DFT results

compound & symmetry & case & experimental value & method & remark & mean atomic volume [Å³ per atom] \\
\hline
Mg$_7$In & Fm-3m & - & - & PBEsol & - & 22.5 \\
Al$_6$Ge$_5$ & R-3c & - & - & PBEsol & - & 19.9 \\
TiHf$_2$V & F-43m & - & - & MACE-MPA-0 (machine-learned potential) & - & 18.8 \\
LaAgCuZn$_3$ & Amm2 & - & - & HSE06 & - & 18.6 \\
Zn2GeSiN4 & I-4 & -1% biaxial strain in the (001) plane & - & PBEsol & - & 10.6 \\
Ta$_6$MoRh & Cmmm & - & - & r²SCAN-L & - & 17.2 \\
YSc$_3$Ga$_2$N$_6$ & P2/m & - & - & PBEsol & - & 11.2 \\
ScMnNiPt & F-43m & - & - & PBEsol & - & 14.8 \\
NbAg$_2$ & P6/mmm & under 12 GPa & - & r2SCAN & - & 16.0 \\
ordered In$_{0.25}$Ga$_{0.75}$Te$_{0.75}$S$_{0.25}$ & P3m1 & under 0.5 GPa & - & rVV10 & - & 30.1 \\
La$_6$CoO$_{12}$ & R-3 & - & - & r2SCAN & - & 15.6 \\
Fr$_2$Ga$_2$Bi$_2$O & C2/m & - & - & PBEsol & - & 32.2 \\
ordered Sr$_{0.5}$Ca$_{1.5}$P & R-3m & - & - & rev-vdW-DF2 & - & 35.9 \\
ordered Mg$_{0.2}$Zn$_{0.8}$Se$_{0.6}$Te$_{0.4}$ & Cm & - & - & vdW-DF-C09 & - & 25.4 \\
CoNi$_5$ & P4/mmm & - & - & PBEsol & - & 10.4 \\
NiCo2Pt & P4/mmm & - & - & PBEsol & - & 11.7 \\
HfThSi$_2$O$_8$ & I-4m2 & - & - & PBEsol & - & 12.0 \\
PtTe$_2$ & P-3m1 & - & volume = 24.43 Å³/atom (diffraction) & PBEsol & - & 24.3 \\
Sr2SeBr2 & C2/m & - & - & LDA & - & 31.8 \\
Zr$_3$Ga & P6$_3$/mmc & - & - & MS1 & - & 20.6 \\
ZrS$_3$ & P2$_1$/m & - & - & GFN1-xTB (tight binding) & doubtful: it relaxed to a cell whose proportions differ from the given one's by over 8% & 18.9 \\
ordered Cd$_{0.75}$Hg$_{0.25}$S$_{0.5}$Te$_{0.5}$ & P3m1 & +1% [0001] uniaxial strain & - & PBEsol & - & 29.4 \\
ordered SrZn$_{0.5}$Cd$_{0.5}$C$_2$N$_4$ & Amm2 & - & - & PBEsol & - & 15.0 \\
Ta$_{10}$NiIr & P-1 & - & - & PBEsol & - & 16.8 \\
MgLa$_2$SnO$_6$ & R-3 & - & - & r²SCAN+D3(BJ) & - & 12.8 \\
NbW$_3$ & Immm & under 4 GPa & - & rev-vdW-DF2 & - & 16.1 \\
AlAs & - & ε$_{biax}$ = +0.75% in the (110) plane & unstrained AlAs (F-43m): volume = 22.67 Å³/atom (diffraction) & PET-OMat-S (machine-learned potential) & - & 23.8 \\
SrGaInS4 & P4/nbm & - & - & r²SCAN+D3(BJ)-ATM+SOC & - & 24.4 \\
CsCu$_3$S$_2$ & C2/m & - & - & r2SCAN & - & 19.6 \\
ordered Cd$_{0.4}$Hg$_{0.4}$Zn$_{0.2}$S & I-4m2 & ε$_{biax}$ = -1% in the (001) plane & - & PBEsol & - & 23.6 \\
ordered Cd$_{0.6}$Mg$_{0.4}$S$_{0.8}$Te$_{0.2}$ & R3m & - & - & r2SCAN & - & 26.2 \\
In$_5$GaP$_5$Bi & Pmm2 & - & - & GFN1-xTB (tight binding) & - & 27.8 \\